Calculated properties

| Formula | Space group | Functional | Volume [Å3/atom] | experiment |
|---|---|---|---|---|
| FeSi2Zr2 | C2/m, #12 | r2SCAN | 16.3 | - |
| Cu2RhY4Zn | R-3m, #166 | r2SCAN | 21.0 | - |
| CrNi9Ti2 | P4/mmm, #123 | r2SCAN | 11.3 | - |
| BaMg2O8V2 | R-3, #148 | r2SCAN | 12.8 | BaMg2O8V2 (I41/acd): volume 12.55 Å³/atom (diffraction) |
| Ba2Pt6SbSi | C2/m, #12 | r2SCAN | 22.5 | - |
| Ga2NV3 | P4132, #213 | r2SCAN | 11.8 | - |
| Ga2Mg3Sr | Immm, #71 | r2SCAN | 24.1 | - |
| As4Ca2Co3 | P-4m2, #115 | r2SCAN | 17.5 | - |
| Fe3Ni2Rh | Cmmm | r2SCAN | 11.9 | - |
| C12H6Br4 | C2/c | r2SCAN+rVV10 | 14.1 | volume 14.44 Å³/atom (110 K, diffraction) |
| AgBaS2SeY | Cmcm, #63 | r2SCAN+rVV10 | 25.2 | - |
| GdRh3 | P63/mmc, #194 | r2SCAN | 17.2 | - |
| Ir6Ni5W | Immm, #71 | r2SCAN | 12.9 | - |
| Na6NpO6 | R-3, #148 | r2SCAN | 13.8 | - |
| Ga3Sb3Y10 | P-62m, #189 | r2SCAN | 27.1 | - |
| NbTi | Pmma, #51 | r2SCAN | 17.7 | - |
| BiPPd6Sr2 | Pmmn, #59 | r2SCAN | 21.4 | - |
| InSn3Sr | Pnma, #62 | r2SCAN | 30.3 | - |
| K3N2O5Rb | Immm, #71 | r2SCAN | 20.0 | - |
| BGa2Ru3Sc3 | P-62m, #189 | r2SCAN | 15.0 | - |
| Fe3Se4 | I41, #80 | r2SCAN | 26.0 | Fe3Se4 (C2/m): volume 17.70 Å³/atom (diffraction) |
| O7P2RbTi | P21/c, #14 | r2SCAN+U | 14.2 | - |
| Co2MnSi | P4/mmm, #123 | r2SCAN | 10.9 | Co2MnSi (Fm-3m): volume 11.09 Å³/atom (diffraction) |
| IrNiSnZn | F-43m, #216 | r2SCAN | 14.6 | - |
| Ba3Ag8 | Immm | r2SCAN | 27.7 | - |
| La2Ni3PdSi4 | P-4m2, #115 | r2SCAN | 16.6 | - |
| AuNb2Te4 | P3m1, #156 | r2SCAN+rVV10 | 25.9 | - |
| La6Bi2SbTe3 | C2/m | r2SCAN+rVV10 | 34.8 | - |
| F2HgRb | Pm, #6 | r2SCAN | 23.1 | - |
| C3H4CdIN3S | P21/c, #14 | r2SCAN+rVV10 | 15.2 | volume 15.80 Å³/atom (296 K, diffraction) |
| HgSeSn | R3m, #160 | r2SCAN+rVV10 | 35.2 | - |
| BiCs2PYb2 | P4mm, #99 | r2SCAN+rVV10 | 38.2 | - |